Calculated properties

CoNiBe3 (Cmcm) was studied in r²SCAN, where its ΔEf equals -0.32 eV atom⁻¹.

Within r2SCAN+rVV10, FeGaTe2 (#12) is found to have a ΔEf of -0.23 eV atom⁻¹.

Within r2SCAN+rVV10, NiPo2 (#164) is found to have a net spin moment of 0.00 μB/atom.

Within r²SCAN, tantalum oxide dichloride (#12) is found to have a density ρ of 5.27 g cm⁻³, a decomposition energy (negative if stable) of 3 meV/atom and a cohesion energy of 5.46 eV atom⁻¹.

Within r²SCAN, VRhGe (#62) is found to have a ΔEf of -0.53 eV atom⁻¹.

ThZnGa (#71) was studied in r2SCAN+rVV10, where its fraction of incident solar radiation absorbed by a flat surface equals 44 %, its −ε1/ε2 at 633 nm equals 0.00, its reflectance at 633 nm equals 55 %, its visible light transmission (VLT) at 10 nm film thickness equals 20 % and its variation of reflectance R with polarisation at 633 nm equals 7 points.

YMgCu4 (F-43m) was studied in r²SCAN, where its fraction of incident solar radiation absorbed by a flat surface equals 33 %, its −ε1/ε2 at 633 nm equals 0.87, its reflectance at 633 nm equals 69 %, its visible light transmission (VLT) at 10 nm film thickness equals 34 %, its variation of reflectance R with polarisation at 633 nm equals 0 points and its ⟨ε2^inter⟩ (λ = 800–2500 nm) equals 51.3.

LiScRhGe (#216) was studied in GGA-PBEsol, where its Allen–Dynes logarithmic average frequency equals 17.0 meV, its clean-limit London penetration depth equals 59 nm, its ξ0 (clean limit) equals 199 nm, its superconducting gap variation over the Fermi surface equals 18 %, its product λ⟨ω²⟩ of EPC constant and mean square phonon frequency equals 229 meV² and its thermodynamic critical field μ₀H_c(T = 0 K) equals 22 mT.

Within r2SCAN, of the electrons alone, at long wavelengths, As2Te2S (#14) is found to have a birefringence Δn of 0.963 and a refraction index of 3.507.

delafossite copper scandium oxide (#166) was studied in HSE, where its calculated smallest direct gap equals 3.65 eV. Experimentally, CuScO2 (R-3m) has an optical gap of 3.88 eV (3-layer polytype, powder, UV-vis absorption spectra).

Within r²SCAN, MgMoO4 (P-43m) is found to have a net spin moment of 0.00 μB/atom.

layered polysilane (SiH) (carriers: holes, per-atom: 0.05) was studied in r²SCAN, where its r2SCAN-calculated critical temperature for superconductivity at a hole doping level of 0.05 per atom equals 2.4 K, its Tc (anisotropic, r2SCAN, 0.05 holes/atom) equals 2.5 K, its r2SCAN electron-phonon coupling constant λ at a doping of 0.05 holes per atom equals 0.54 and its logarithmic average phonon frequency ω_log at 0.05 holes per atom in r2SCAN equals 17.2 meV.

Within r²SCAN, NaCaPtH6 (#216) is found to have a cell volume per atom of 10.3 Å3/atom.

Within HSE, BaB2S4 (P4/nbm) is found to have a calculated band gap Eg of 3.36 eV.

Mg2WRe2O12 (#60) was studied in r2SCAN, of the electrons alone, at long wavelengths, where its refraction index equals 1.608 and its birefringence Δn equals 0.013.

Within r²SCAN, lithium disilicate (#37) is found to have a density ρ of 2.45 g cm⁻³ and a cohesion energy of 5.80 eV atom⁻¹. Experimentally, it has a density of 2.454 g/cm³ (orthorhombic).

Within r²SCAN, Ba2SrNbO5(OH) (#8) is found to have a ΔEf of -2.86 eV atom⁻¹.

Within r²SCAN, MgBeSe2 (I-42d) is found to have a Fröhlich polaron coupling constant αe of conduction-band electrons of 0.72, an electron Fröhlich polaron binding energy E_pol of 37.4 meV, a Fröhlich coupling constant for holes of 1.11, a hole Fröhlich polaron binding energy E_pol of 57.8 meV, a mean longitudinal optical phonon energy ħω_LO of 51 meV and an optical dielectric constant entering the Fröhlich polaron model of 4.94.

Within r2SCAN+rVV10, Ca2BCF3 (#54) is found to have a cell volume per atom of 12.2 Å3/atom.

CaMgPd2 (Fm-3m) was studied in GGA-PBEsol, where its density ρ equals 6.33 g cm⁻³ and its D(EF) equals 0.41 per eV per atom.

CsLa2CuSe4 (Cmcm) was studied in HSE, where its calculated smallest direct gap equals 1.91 eV.

Na2InAlTe4 (#82) was studied in r2SCAN+rVV10, where its net spin moment equals 0.00 μB/atom.

Hf3Rh3Ge2As (#189) was studied in r²SCAN, where its cell volume per atom equals 16.3 Å3/atom.

Within r2SCAN+rVV10, SbBrF2 (Pmn21) is found to have a net spin moment of 0.00 μB/atom.